DFT results

AlSb (space group F-43m), +1.5% biaxial strain in the (110) plane / PBE / computed lowest direct band-gap energy E_dir 0.974 eV [lab value: unstrained AlSb (zincblende, F-43m): smallest direct gap 2.39 eV (at zone centre, extrapolated to 0 K)]
B2NP (space group P-4m2) / LDA / computed lowest direct band-gap energy E_dir 0.430 eV
GaBP2 (space group R3m, #160), +3.6% shear strain between [0001] and [1-100] / LDA (remark: doubtful: the gap is so narrow that the bands may be crossed or inverted) / computed lowest direct band-gap energy E_dir 1.296 eV
layered LiCoO2 (space group R-3m), at 1.5 GPa / WC / computed lowest direct band-gap energy E_dir 1.066 eV
YSc2InN4 (space group Cmmm, #65) / PBE0 / computed lowest direct band-gap energy E_dir 2.537 eV
PtS (space group P42/mmc), -1.5% biaxial strain in the (001) plane / HSE06@PBE / computed lowest direct band-gap energy E_dir 1.518 eV [lab value: unstrained PtS (P42/mmc): optical gap 0.8 eV (298 K)]
zincblende beryllium selenide, at 3 GPa / HSE06@PBE / computed lowest direct band-gap energy E_dir 5.699 eV [lab value: BeSe (zincblende, F-43m) at ambient pressure: smallest direct gap 5.5 eV (direct gap at zone centre)]
dimagnesium silicide (space group Fm-3m, #225) / mBJ / computed lowest direct band-gap energy E_dir 2.363 eV [lab value: smallest direct gap 2.17 eV (roughly, at 77 K, by reflectivity)]
Ga3P2N (space group I-4m2, #119) / PBE0@PBE / computed lowest direct band-gap energy E_dir 1.754 eV
ordered Cd0.5Zn0.5S (space group P-4m2, #115), on the lattice of CdZnSe2 / PBEsol0 / computed lowest direct band-gap energy E_dir 2.709 eV
w-boron monoarsenide / HSE06@PBE / computed lowest direct band-gap energy E_dir 2.981 eV [lab value: BAs (F-43m): smallest direct gap 4.12 eV (298 K, ellipsometry)]
HfSnS4 (space group I-4, #82) / PBEsol / computed lowest direct band-gap energy E_dir 1.644 eV
zinc-blende SiGe (space group F-43m), +1% biaxial strain in the (001) plane, other dimensions held / HSE06 / computed lowest direct band-gap energy E_dir 2.358 eV
In2AlN3 (space group P3m1, #156) / HSE06@PBE / computed lowest direct band-gap energy E_dir 1.324 eV
bromellite (beryllium monoxide), at 3 GPa / WC / computed lowest direct band-gap energy E_dir 7.594 eV [lab value: BeO (P63mc) at ambient pressure: band gap 10.6 eV]
TiSiC2 (space group R3m, #160), +1% biaxial strain in the (0001) plane / PBE0 / computed lowest direct band-gap energy E_dir 2.954 eV
O3-NaRhO2 (space group R-3m, #166) / PBE / computed lowest direct band-gap energy E_dir 1.322 eV [lab value: band gap 1.8 eV (298 K, UV-vis diffuse reflectance)]
3C-carborundum / WC / computed lowest direct band-gap energy E_dir 4.476 eV [lab value: smallest direct gap 6.0 eV (cubic, 300 K)]
SrMg2As2 (space group P-3m1, #164) / PW91 / computed lowest direct band-gap energy E_dir 1.616 eV
InAl2BN4 (space group P-42m, #111), -2% uniaxial strain along [001] / PBE0@PBE / computed lowest direct band-gap energy E_dir 3.896 eV
rocksalt magnesium selenide (space group Fm-3m, #225), +3.6% shear strain between [110] and [001] / PBEsol / computed lowest direct band-gap energy E_dir 2.313 eV [lab value: unstrained MgSe (zincblende, F-43m): band gap 4.0 eV]
wurtzite zinc monoxide (space group P6_3mc, #186) / GLLB-SC / computed lowest direct band-gap energy E_dir 2.322 eV [lab value: band gap 3.2 eV (300 K)]
normal spinel magnesium aluminium oxide / PBE+D3 / computed lowest direct band-gap energy E_dir 5.369 eV
wurtzite aluminium nitride (space group P6_3mc, #186), +2% biaxial strain in the (0001) plane / PBEsol / computed lowest direct band-gap energy E_dir 3.656 eV [lab value: unstrained AlN (2H, P63mc): band gap 6.2 eV (300 K)]
hexagonal LiO (space group P63/mmc) / HSE06@PBE / computed lowest direct band-gap energy E_dir 4.434 eV [lab value: optical gap 3.0 eV (powder, 295 K, UV/Vis diffuse reflectance)]
barium trisulfide (space group P-42_1m, #113) / GW (G0W0@PBE) / computed lowest direct band-gap energy E_dir 2.596 eV [lab value: BaS3 (P-421m): optical gap 2.6 eV (give or take 0.1, at room temperature, from a Tauc plot of transmittance, on a polycrystalline film)]
CaGeN2 (space group R-3m) / HSE06@PBE / computed lowest direct band-gap energy E_dir 2.770 eV
caesium potassium antimonide (space group Fm-3m, #225) / WC / computed lowest direct band-gap energy E_dir 1.064 eV [lab value: band gap 1.0 eV (cubic, p-type photocathode)]
KScTe2 (space group R-3m, #166) / PBEsol / computed lowest direct band-gap energy E_dir 1.226 eV
half-Heusler TiPtSn (space group F-43m) / PBEsol0 / computed lowest direct band-gap energy E_dir 3.007 eV
zincblende cadmium(II) telluride, -3% uniaxial strain along [111], other dimensions held / PBEsol / computed lowest direct band-gap energy E_dir 0.631 eV [lab value: unstrained CdTe (F-43m): band gap 1.5 eV (bulk)]
rhombohedral potassium metaniobate (space group R3m, #160), -0.75% biaxial strain in the (0001) plane / GW (G0W0@PBE) / computed lowest direct band-gap energy E_dir 4.227 eV